{"compound": "MnFeNi2", "space_group": "I-4m2", "method": "PBEsol", "remark": "not the ground state", "unit-cell edge length a [Å]": 3.471, "c-axis lattice parameter [Å]": 6.809, "ρ_calc [g cm⁻³]": 9.238, "mean NN distance [Å]": 2.431, "minimum distance between any two atoms [Å]": 2.431}
{"compound": "ZnMgSiO₄", "space_group": "Imma", "method": "PBE", "unit-cell edge length a [Å]": 5.759, "unit cell dimension b [Å]": 5.846, "c-axis lattice parameter [Å]": 8.193}
{"compound": "BiAlNiPd", "space_group": "Pmn2₁", "method": "PBE", "unit-cell edge length a [Å]": 4.179, "unit cell dimension b [Å]": 6.354, "c-axis lattice parameter [Å]": 5.279, "ρ_calc [g cm⁻³]": 9.503, "mean NN distance [Å]": 2.600, "minimum distance between any two atoms [Å]": 2.549}
{"compound": "Bi₂AgIrLu₂", "space_group": "R3m", "system": "zinc substitutional on silver, 1 in every 4 substituted", "method": "PBEsol", "unit-cell edge length a [Å]": 4.680, "c-axis lattice parameter [Å]": 22.89, "doped-site bond distance d_avg, averaged over the 8 nearest neighbours [Å]": 2.911, "ΔV_atom/V_atom [%]": -0.001}
{"compound": "ordered AlAs₀.₅Sb₀.₅", "space_group": "R3m", "method": "PBE", "unit-cell edge length a [Å]": 4.227, "c-axis lattice parameter [Å]": 20.75, "ρ_calc [g cm⁻³]": 3.890, "mean NN distance [Å]": 2.541, "minimum distance between any two atoms [Å]": 2.489}
{"compound": "Ga₂InN₃", "space_group": "P6₃mc", "system": "carbon substitutional on nitrogen (next to 1 Ga and 3 In), 1 in every 18 substituted", "method": "PBEsol", "unit-cell edge length a [Å]": 3.289, "c-axis lattice parameter [Å]": 16.32, "doped-site bond distance d_avg, averaged over the 4 nearest neighbours [Å]": 2.068, "ΔV_atom/V_atom [%]": 0.394}
{"compound": "VTa₄C₅", "space_group": "R3̄m", "system": "phosphorus substitutional on carbon (site 1 of 3), 6.67% P doping", "method": "PBE", "unit-cell edge length a [Å]": 3.168, "c-axis lattice parameter [Å]": 38.61, "doped-site bond distance d_avg, averaged over the 6 nearest neighbours [Å]": 2.451, "ΔV_atom/V_atom [%]": 3.360}
{"compound": "ordered Nb₀.₅Ta₀.₅Al₃", "space_group": "Cmmm", "system": "cadmium substitutional on aluminum (site 2 of 3), 1 in every 24 substituted", "method": "PBEsol", "unit-cell edge length a [Å]": 5.420, "unit cell dimension b [Å]": 8.600, "c-axis lattice parameter [Å]": 5.419, "doped-site bond distance d_avg, averaged over the 12 nearest neighbours [Å]": 2.846, "ΔV_atom/V_atom [%]": 1.036}
{"compound": "ordered Sn₀.₅Ge₀.₅O₂", "space_group": "Pnc2", "method": "r²SCAN", "unit-cell edge length a [Å]": 5.007, "unit cell dimension b [Å]": 4.558, "c-axis lattice parameter [Å]": 5.541}
{"compound": "NbTiO₄", "space_group": "Cmmm", "method": "LDA", "unit-cell edge length a [Å]": 6.555, "unit cell dimension b [Å]": 6.675, "c-axis lattice parameter [Å]": 2.938, "ρ_calc [g cm⁻³]": 5.290, "mean NN distance [Å]": 1.967, "minimum distance between any two atoms [Å]": 1.958}
{"compound": "ordered Sn₀.₅Ge₀.₅", "space_group": "P6₃mc", "method": "PBEsol", "unit-cell edge length a [Å]": 4.309, "c-axis lattice parameter [Å]": 7.090}
{"compound": "SnSb₂Te₄", "system": "atomically thin sheet", "method": "PBE", "unit-cell edge length a [Å]": 4.370, "thickness between the outermost atoms [Å]": 11.14}
{"compound": "aluminium tantalate", "space_group": "Cmmm", "method": "PBEsol", "unit-cell edge length a [Å]": 6.390, "unit cell dimension b [Å]": 6.517, "c-axis lattice parameter [Å]": 2.983}
{"compound": "ferric oxychloride", "space_group": "Pmmn", "method": "rev-vdW-DF2", "unit-cell edge length a [Å]": 3.256, "unit cell dimension b [Å]": 3.726, "c-axis lattice parameter [Å]": 7.766, "ρ_calc [g cm⁻³]": 3.782, "mean NN distance [Å]": 2.046, "average layer spacing d_avg [Å]": 7.766, "experimental value": "a = 3.302, b = 3.78, c = 7.917 Å (diffraction, on the paper's own axes), density 3.606 g/cm³ (single crystal, X-ray density)"}
{"compound": "AlIn₂ScO₆", "space_group": "R3", "system": "tin substitutional on scandium, 1 in every 4 substituted", "method": "PBEsol", "unit-cell edge length a [Å]": 5.295, "c-axis lattice parameter [Å]": 14.15, "doped-site bond distance d_avg, averaged over the 6 nearest neighbours [Å]": 2.104, "ΔV_atom/V_atom [%]": 1.438}
{"compound": "CSi₂", "space_group": "C2/m", "system": "arsenic substitutional on silicon (next to 1 C), 12.5% As doping", "method": "PBE", "unit-cell edge length a [Å]": 11.41, "unit cell dimension b [Å]": 3.308, "c-axis lattice parameter [Å]": 4.877, "mean nearest-neighbor distance dNN of the dopant site [Å]": 2.154, "ΔV_atom/V_atom [%]": 2.518}
{"compound": "pilsenite (Bi₄Te₃)", "space_group": "R3̄m", "method": "PBE+D3(BJ)", "unit-cell edge length a [Å]": 4.447, "c-axis lattice parameter [Å]": 41.50, "experimental value": "a = 4.447 Å (powder XRD)"}
{"compound": "rhombohedral graphite (C)", "space_group": "R-3m", "system": "B substituting for C, 3.12% B", "method": "rev-vdW-DF2", "unit-cell edge length a [Å]": 2.478, "c-axis lattice parameter [Å]": 9.882, "doped-site bond distance d_avg, averaged over the 3 nearest neighbours [Å]": 1.492, "ΔV_atom/V_atom [%]": 0.677}
{"compound": "CdCa₂Ge", "space_group": "Fmmm", "system": "hafnium substitutional on calcium (14-fold site), 6.25% Hf doping", "method": "PBE", "unit-cell edge length a [Å]": 8.104, "unit cell dimension b [Å]": 9.908, "c-axis lattice parameter [Å]": 10.06, "doped-site bond distance d_avg, averaged over the 14 nearest neighbours [Å]": 3.361, "ΔV_atom/V_atom [%]": -2.092}
{"compound": "MgSrSe₂", "space_group": "R3̄m", "system": "bromine substitutional on selenium, biaxially strained by -1.5% in the (0001) plane ({111} in cubic notation), 12.5% replaced by bromine", "method": "PBEsol", "unit-cell edge length a [Å]": 4.063, "c-axis lattice parameter [Å]": 20.57, "doped-site bond distance d_avg, averaged over the 6 nearest neighbours [Å]": 3.008, "ΔV_atom/V_atom [%]": 0.865}
{"compound": "Al₄CuPt₃", "space_group": "R3", "system": "tin substitutional on aluminum (next to 1 Cu and 6 Pt), 25% Sn doping", "method": "r²SCAN", "unit-cell edge length a [Å]": 6.921, "c-axis lattice parameter [Å]": 8.915, "doped-site bond distance d_avg, averaged over the 7 nearest neighbours [Å]": 2.744, "ΔV_atom/V_atom [%]": 8.067}
{"compound": "MnP-type palladium monogermanide", "method": "PBEsol", "unit-cell edge length a [Å]": 5.765, "unit cell dimension b [Å]": 3.527, "c-axis lattice parameter [Å]": 6.222, "ρ_calc [g cm⁻³]": 9.399, "mean NN distance [Å]": 2.487, "mean bond length at the Ge site for 8-fold coordination [Å]": 2.657, "experimental value": "a = 5.8, b = 3.5 Å (powder, X-ray diffraction, on the paper's own axes)"}
{"compound": "LaBC", "space_group": "I4mm", "system": "lutetium substitutional on lanthanum, 1 in every 8 substituted", "method": "r²SCAN", "unit-cell edge length a [Å]": 4.036, "c-axis lattice parameter [Å]": 6.799, "doped-site bond distance d_avg, averaged over the 10 nearest neighbours [Å]": 2.760, "ΔV_atom/V_atom [%]": -2.996}
{"compound": "ZrWC2", "space_group": "R-3m", "system": "Nb substituting for Zr, 1 in 7", "method": "PBEsol", "unit-cell edge length a [Å]": 3.163, "c-axis lattice parameter [Å]": 15.49, "doped-site bond distance d_avg, averaged over the 6 nearest neighbours [Å]": 2.258, "ΔV_atom/V_atom [%]": -0.911}
{"compound": "Al₇GaAs₄Sb₄", "space_group": "Cm", "method": "r²SCAN", "unit-cell edge length a [Å]": 28.44, "unit cell dimension b [Å]": 4.181, "c-axis lattice parameter [Å]": 7.235, "β angle of the conventional unit cell [deg]": 104.6}
{"compound": "Al₃Li", "system": "(100) slab, slab thickness of about 10 Å", "method": "PBE", "unit-cell edge length a [Å]": 4.036, "unit cell dimension b [Å]": 8.039, "mean NN distance [Å]": 2.806, "thickness between the outermost atoms [Å]": 8.728}
{"compound": "lithium metaaluminate", "space_group": "P4₁2₁2", "system": "magnesium substitutional on lithium, 1 in every 8 substituted", "method": "PBEsol", "unit-cell edge length a [Å]": 5.228, "c-axis lattice parameter [Å]": 6.316, "doped-site bond distance d_avg, averaged over the 4 nearest neighbours [Å]": 2.009, "ΔV_atom/V_atom [%]": 2.955}
{"compound": "rock-salt ZrC", "space_group": "Fm-3m", "method": "PBEsol", "unit-cell edge length a [Å]": 4.669, "ρ_calc [g cm⁻³]": 6.737, "mean NN distance [Å]": 2.334, "mean bond length at the C site for 6-fold coordination [Å]": 2.334, "experimental value": "a = 4.696 Å (polycrystal, 97.3% dense, XRD with Si internal standard), density 6730 kg/m³"}
{"compound": "W3S5Se", "space_group": "Cm", "system": "Ta substituting for W (next to 5 S and 1 Se), 1 in 9", "method": "PBE+D3(BJ)", "unit-cell edge length a [Å]": 12.19, "unit cell dimension b [Å]": 3.202, "c-axis lattice parameter [Å]": 9.540, "doped-site bond distance d_avg, averaged over the 6 nearest neighbours [Å]": 2.464, "ΔV_atom/V_atom [%]": -0.040}
{"compound": "CrN", "space_group": "I4/mmm", "system": "S substituting for N, 1 in 16", "method": "PBE", "unit-cell edge length a [Å]": 2.961, "c-axis lattice parameter [Å]": 4.162, "doped-site bond distance d_avg, averaged over the 6 nearest neighbours [Å]": 2.297, "ΔV_atom/V_atom [%]": 3.158}
{"compound": "Pt₃W", "space_group": "I4/mmm", "system": "rhenium substitutional on tungsten, 11.1% Re doping", "method": "PBE", "unit-cell edge length a [Å]": 3.918, "c-axis lattice parameter [Å]": 8.068, "doped-site bond distance d_avg, averaged over the 12 nearest neighbours [Å]": 2.800, "ΔV_atom/V_atom [%]": -0.171}
{"compound": "AlCu₃", "space_group": "P2₁/m", "system": "zinc substitutional on aluminum, 12.5% Zn doping", "method": "r²SCAN", "unit-cell edge length a [Å]": 4.318, "unit cell dimension b [Å]": 2.682, "c-axis lattice parameter [Å]": 8.776, "doped-site bond distance d_avg, averaged over the 12 nearest neighbours [Å]": 2.610, "ΔV_atom/V_atom [%]": -0.335}